Simulation summary

compound; space group; case; observed; functional; remark; ionization energy [eV]
HfO2; P42/nmc; (100) surface, 8.9 Å film; -; HSE06@PBE; -; 6.24
Ga3AlN3P; Cm; (010) surface, 6.7 Å film; -; HSE06; -; 5.94
Mg2ZnO3; Immm; (001) surface, 9.1 Å film; -; WC; -; 4.21
In₂GaAl₂As₅; R3m, no. 160; (11-20) slab, 6.2 Å thin film; -; PBEsol; -; 5.14
In₃PAsSb; Imm2, no. 44; (100) slab, 4.3 Å thin film; -; HSE06; -; 5.11
In₄GaBi₅; I-4m2, no. 119; (100) slab, 4.8 Å thin film; -; WC; -; 4.32
theta-aluminium oxide; -; (100) slab, 11.6 Å thin film; -; LDA; -; 7.28
orthorhombic germanium monoselenide; -; free-standing 2D crystal, 2-layer slab; GeSe (orthorhombic (GeS-type, Pnma)): ionisation energy 5.47 eV (photoemission); PBE; -; 4.50
Cd3HgZnTe5; Cm; (010) surface, 6.8 Å film; -; PBEsol; -; 5.17
YN (yttrium mononitride); -; thin film exposing the (001) face, ≈15 Å thick, Y → Sc substitution at the outermost Y sites; -; LDA; -; 4.59
B2NP; P3m1; (11-20) surface, 8.6 Å film; -; LDA; -; 4.94
2H-molybdenum(IV) telluride; P6₃/mmc, no. 194; free-standing 2D crystal, 1 monolayer; MoTe2 (P63/mmc): ionisation energy 4.9 eV ((0001) face, photoemission); rVV10; -; 5.01
W₂SSe₃; Pmn2₁, no. 31; free-standing 2D crystal, 1 monolayer; -; PBE+D3(BJ); doubtful; 5.34
GaVC2; P63mc; (11-20) surface, 4.9 Å film; -; WC; -; 4.30
GeZrO₄; Cmmm, no. 65; (100) slab, 13.1 Å thin film; -; r2SCAN; -; 8.09
Ga₂AlAs₂Sb; P3m1, no. 156; (11-20) slab, 10.4 Å thin film; -; PBE; -; 4.88